Computed values

Task: estimate the r2SCAN+U result for NiMnO3 (Pnnm).
Answer: formation energy -1.50 eV/atom

Q: What does DFT-r2SCAN give for Ni4Co3LiH2 (P-3m1)?
A: The formation energy is -0.04 eV/atom.

Q: What does DFT-r2SCAN give for PtPdMn (Pnma)?
A: The density is 13.28 g/cm³, the energy above competing phases is -3 meV/atom, the cohesive energy is 4.87 eV/atom and the states at Fermi level is 0.40 per eV per atom.

Q: What does r2SCAN+rVV10 give for Cu3VS3 (Cm)?
A: The formation energy is -0.55 eV/atom.

Task: estimate the DFT-r2SCAN result for ReN (P63/mmc).
Answer: bulk modulus 426 GPa

Task: estimate the DFT-HSE06 result for MnCoNaRbSe3 (P212121).
Answer: calculated least direct gap 2.85 eV and density 3.96 g/cm³

Task: estimate the r2SCAN+U result for MnCoBO5 (P21/c).
Answer: calculated least direct gap 1.38 eV

Task: estimate the DFT-r2SCAN result for Ir6TaHf (Fm-3m).
Answer: net magnetic moment 0.00 μB/atom

Q: What does r2SCAN+rVV10 give for Mo2Sb3P2 (P4/mmm)?
A: The formation energy is -0.06 eV/atom.

When WV2O7 (monoclinic, C2) is measured, the density is 5.41 g/cm³ (directly measured, not X-ray).
Q: What does r2SCAN+U+rVV10 give for WV2O7 (P21)?
A: The density is 6.23 g/cm³ and the states at Fermi level is 0.02 per eV per atom.

Task: estimate the r2SCAN+rVV10 result for Sb2TeS2O14 (C2/m).
Answer: shear modulus 36 GPa and Young's modulus 84 GPa

As measured, ZrF4 (P42/m) has a volume of 12.04 Å³/atom (293 K, diffraction).
Q: What does r2SCAN+U+rVV10 give for ZrF4 (P21/c) (no spin)?
A: The volume is 11.8 Å³/atom.

Task: estimate the DFT-r2SCAN result for TiCo3B (P4/mbm).
Answer: largest atomic moment 2.09 μB, magnetisation 0.73 T, size of the spin polarisation at Fermi level 26 % and lead of parallel spins over the best other order 20 meV per magnetic atom

Task: estimate the r2SCAN+rVV10 result for CrCaSb (Pnma).
Answer: density 4.89 g/cm³, energy above competing phases 60 meV/atom and cohesive energy 3.59 eV/atom

In the lab, BaFeSi4O10 (gillespite I (tetragonal), P4/ncc) shows a bulk modulus of 62 GPa (single crystal, isothermal, static compression).
Task: estimate the r2SCAN+U result for BaFeSi4O10 (P21212).
Answer: bulk modulus 57 GPa

Task: estimate the DFT-r2SCAN result for Sn6SrBa2 (P-31m).
Answer: bulk modulus 37 GPa

Task: estimate the DFT-r2SCAN result for FeLaSiH (Pnma).
Answer: density 5.46 g/cm³, energy above competing phases 168 meV/atom and cohesive energy 4.35 eV/atom

Task: estimate the DFT-r2SCAN result for W6Mg3ScSi8 (P1).
Answer: formation energy -0.24 eV/atom

Q: What does DFT-r2SCAN give for BeCN2 (Pca21)?
A: The bulk modulus is 93 GPa.

Q: What does r2SCAN+rVV10 give for Bi4Pd3Rh2 (Cmcm)?
A: The volume is 20.5 Å³/atom.

Q: What does DFT-r2SCAN give for Ru3W (Pmma)?
A: The density is 14.34 g/cm³, the cohesive energy is 6.71 eV/atom and the states at Fermi level is 0.771 per eV per atom.

Measurements on IrBaO3 (9R, C2/m) find a density of 8.84 g/cm³ (crystallographic density).
Q: What does DFT-r2SCAN give for cubic perovskite IrBaO3?
A: The density is 9.60 g/cm³, the cohesive energy is 5.25 eV/atom and the states at Fermi level is 0.581 per eV per atom.

Task: estimate the DFT-r2SCAN result for GaIr2Fe6Ge3 (P-6m2).
Answer: volume 13.3 Å³/atom

Task: estimate the DFT-r2SCAN result for CuZr2N3 (P2/c).
Answer: net magnetic moment 0.00 μB/atom

Task: estimate the r2SCAN+rVV10 result for Sc4Se5 (P-1).
Answer: formation energy -1.97 eV/atom

Q: What does DFT-r2SCAN give for Cr3Sc2O12 (P-3)?
A: The volume is 10.1 Å³/atom.

Task: estimate the DFT-r2SCAN result for the CuNiNb6(211) surface (Pm-3).
Answer: surface energy 2.31 J/m2

Q: What does r2SCAN+U give for KFe2Ti4O12H (C2/m)?
A: The largest atomic moment is 3.97 μB, the magnetisation is 0.00 T and the lead of parallel spins over the best other order is -6 meV per magnetic atom.

Q: What does r2SCAN+U give for VAlO3 (P-1)?
A: The calculated band gap is 1.45 eV.

Q: What does DFT-r2SCAN give for IrSr2SiSe6 (P-1)?
A: The volume is 25.9 Å³/atom.

Q: What does DFT-HSE06 give for CuBaO2 (Pnma)?
A: The net magnetic moment is 0.00 μB/atom.

Q: What does DFT-r2SCAN give for BaMn3S4 (Pnma)?
A: The density is 3.77 g/cm³, the energy above competing phases is 125 meV/atom and the cohesive energy is 4.28 eV/atom.